Calculated properties

Boltzmann equation in r2SCAN predicts that TlInS$_{2}$-III (temperature: 300) has a mean lattice thermal conductivity at 300 K by the Boltzmann equation in r2SCAN of 1.25 W/(m K), a lattice thermal conductivity in its worst direction at 300 K by the Boltzmann equation in r2SCAN of 0.93 W/(m K), a ratio of the best direction's lattice thermal conductivity to the worst's at 300 K by the Boltzmann equation in r2SCAN of 1.53, a mean width of the phonons, as a share of their frequency, at 300 K by the Boltzmann equation in r2SCAN of 6.82 % and a share of the lattice thermal conductivity that is tunnelling between modes at 300 K by the Boltzmann equation in r2SCAN of 12.43 %.
r2SCAN+U predicts that double perovskite Ba$_{2}$NiMoO$_{6}$ has a highest vibration at Γ, without the longitudinal shift of 778 cm⁻¹, a share of the strongest infrared line in the strength of all of 39 %, a strength of the strongest infrared line of 4411 km/mol per formula unit and a strength per volume of all the infrared lines of 86.81 km/mol per Å³.
HSE06 predicts that Ca$_{6}$SnS$_{8}$ (space group Fm$\bar{3}$m) has a volume of 24.3 Å³ per atom.
HSE06 predicts that MgTe (space group F-43m) (temperature: 300) has a lattice thermal conductivity along c at 300 K by the Boltzmann equation in HSE06 of 17.78 W/(m K).
Ziman's formula (on r2SCAN's electron-phonon coupling, with PBEsol's spin-orbit correction) predicts that PdPtZn$_{2}$ (space group P4/mmm) (spin-orbit: if heavy) has a rise of the phonon-limited resistivity with temperature at 300 K in r2SCAN, with any correction for spin-orbit coupling of 0.351 % per K.
r²SCAN gives HfTa$_{2}$Nb$_{3}$Ga$_{2}$ (space group Pmm2) a net moment of 0.00 μB per atom.
r2SCAN+rVV10 predicts that Ca$_{4}$Pb$_{6}$Si$_{6}$O$_{21}$Cl$_{2}$ (space group P6$_{3}$/m) has a shear modulus of 36 GPa and a Young's modulus of 90 GPa.
Experimentally, TiO2 (P42/mnm) has an electronic permittivity of 6.34 (average over crystal directions). r2SCANh gives orthorhombic I TiO$_{2}$ an electronic permittivity of 6.60, a lowest optical vibration at Γ of 119 cm⁻¹ and a highest vibration at Γ, with the longitudinal shift of 860 cm⁻¹.